Calculated properties

At the r²SCAN level, marcasite-type ruthenium diarsenide (Pnnm, No. 58) (at 300 K) shows a lattice thermal conductivity of 35 W/(m K), an isotopically pure lattice thermal conductivity of 38 W/(m K), a lattice thermal conductivity in 100 nm grains of 20 W/(m K), a lattice thermal diffusivity of 15 mm²/s, an isochoric heat capacity of 2.25 MJ/(m³ K) and a heat capacity weighted anharmonic linewidth percent of frequency of 0.26. Experiment gives it a thermal conductivity of 16 W/(m K) (polycrystal, 295 K, laser flash).
According to r²SCAN, O3-potassium chromium disulfide (at 300 K) has a lattice thermal conductivity of 9.6 W/(m K), an isotopically pure lattice thermal conductivity of 9.8 W/(m K), a lattice thermal conductivity in 100 nm grains of 7.2 W/(m K), a lattice thermal diffusivity of 5.2 mm²/s, an isochoric heat capacity of 1.84 MJ/(m³ K) and a heat capacity weighted anharmonic linewidth percent of frequency of 1.1.
At the r²SCAN level, hexagonal VLa4OSe6 (P63mc, No. 186) (at 300 K) shows a lattice thermal conductivity of 0.79 W/(m K), an isotopically pure lattice thermal conductivity of 0.79 W/(m K), a lattice thermal conductivity in 100 nm grains of 0.68 W/(m K), a lattice thermal diffusivity of 0.49 mm²/s, an isochoric heat capacity of 1.61 MJ/(m³ K) and a heat capacity weighted anharmonic linewidth percent of frequency of 3.4.
At the r²SCAN level, wurtzite beryllium monoxide (at 300 K) shows a lattice thermal conductivity (a) of 380 W/(m K), a lattice thermal conductivity (b) of 380 W/(m K) and a lattice thermal conductivity (c) of 380 W/(m K). When it is measured, the thermal conductivity is 370 W/(m K) (bromellite, in the basal plane) and the thermal conductivity is 250 W/(m K) (substrate).
According to r²SCAN, orthorhombic Cu2OCl2 (Fddd, No. 70) (at 600 K) has a lattice thermal conductivity of 2.0 W/(m K), an isotopically pure lattice thermal conductivity of 2.0 W/(m K), a lattice thermal conductivity in 100 nm grains of 1.7 W/(m K), a lattice thermal diffusivity of 0.87 mm²/s, an isochoric heat capacity of 2.26 MJ/(m³ K) and a heat capacity weighted anharmonic linewidth percent of frequency of 5.0.
According to r²SCAN, hexagonal CuSrAs (P63/mmc, No. 194) (at 600 K) has a lattice thermal conductivity of 2.6 W/(m K), an isotopically pure lattice thermal conductivity of 2.6 W/(m K), a lattice thermal conductivity in 100 nm grains of 2.1 W/(m K), a lattice thermal diffusivity of 1.4 mm²/s, an isochoric heat capacity of 1.84 MJ/(m³ K) and a heat capacity weighted anharmonic linewidth percent of frequency of 3.3.
According to r²SCAN, orthorhombic CoYB2 (Pnma, No. 62) (at 600 K) has a lattice thermal conductivity (a) of 10 W/(m K), a lattice thermal conductivity (b) of 12 W/(m K) and a lattice thermal conductivity (c) of 11 W/(m K).
At the r²SCAN level, wurtzite aluminum monophosphide (P63mc, No. 186) (at 600 K) shows a lattice thermal conductivity (a) of 40 W/(m K), a lattice thermal conductivity (b) of 40 W/(m K) and a lattice thermal conductivity (c) of 38 W/(m K).
At the r²SCAN level, TiMnCoSn (F-43m) (at 600 K) shows a lattice thermal conductivity of 1.7 W/(m K), an isotopically pure lattice thermal conductivity of 1.7 W/(m K), a lattice thermal conductivity in 100 nm grains of 1.5 W/(m K), a lattice thermal diffusivity of 0.62 mm²/s, an isochoric heat capacity of 2.70 MJ/(m³ K) and a heat capacity weighted anharmonic linewidth percent of frequency of 6.1.
According to r2SCAN+U, orthorhombic neodymium ferrite (Pnma, No. 62) (at 600 K) has a lattice thermal conductivity of 3.2 W/(m K), an isotopically pure lattice thermal conductivity of 3.2 W/(m K), a lattice thermal conductivity in 100 nm grains of 2.5 W/(m K), a lattice thermal diffusivity of 0.96 mm²/s, an isochoric heat capacity of 3.27 MJ/(m³ K) and a heat capacity weighted anharmonic linewidth percent of frequency of 5.5.
At the r2SCAN+rVV10 level, tetragonal Sr4SeS3 (P4/mmm, No. 123) (at 300 K) shows a lattice thermal conductivity of 9.0 W/(m K), an isotopically pure lattice thermal conductivity of 9.1 W/(m K), a lattice thermal conductivity in 100 nm grains of 5.2 W/(m K), a lattice thermal diffusivity of 6.4 mm²/s, an isochoric heat capacity of 1.41 MJ/(m³ K) and a heat capacity weighted anharmonic linewidth percent of frequency of 1.1.
At the r²SCAN level, rhombohedral Al6Ge5 (R-3c, No. 167) (at 600 K) shows a lattice thermal conductivity (a) of 2.9 W/(m K), a lattice thermal conductivity (b) of 2.9 W/(m K) and a lattice thermal conductivity (c) of 3.3 W/(m K).
According to r2SCAN+U, monoclinic Ni3Mg2O8 (C2/m, No. 12) (at 300 K) has a lattice thermal conductivity (a) of 18 W/(m K), a lattice thermal conductivity (b) of 29 W/(m K) and a lattice thermal conductivity (c) of 30 W/(m K).
According to r²SCAN, monoclinic ZrCaSi2O7 (C2, No. 5) (at 600 K) has a lattice thermal conductivity of 2.0 W/(m K), an isotopically pure lattice thermal conductivity of 2.0 W/(m K), a lattice thermal conductivity in 100 nm grains of 1.9 W/(m K), a lattice thermal diffusivity of 0.70 mm²/s, an isochoric heat capacity of 2.93 MJ/(m³ K) and a heat capacity weighted anharmonic linewidth percent of frequency of 6.5.
At the r²SCAN level, cristobalite-type boron arsenate (at 600 K) shows a lattice thermal conductivity (a) of 17 W/(m K), a lattice thermal conductivity (b) of 17 W/(m K) and a lattice thermal conductivity (c) of 14 W/(m K).
According to r²SCAN, rhombohedral InBS2 (R-3m, No. 166) (at 300 K) has a lattice thermal conductivity (a) of 0.91 W/(m K), a lattice thermal conductivity (b) of 0.91 W/(m K) and a lattice thermal conductivity (c) of 0.24 W/(m K).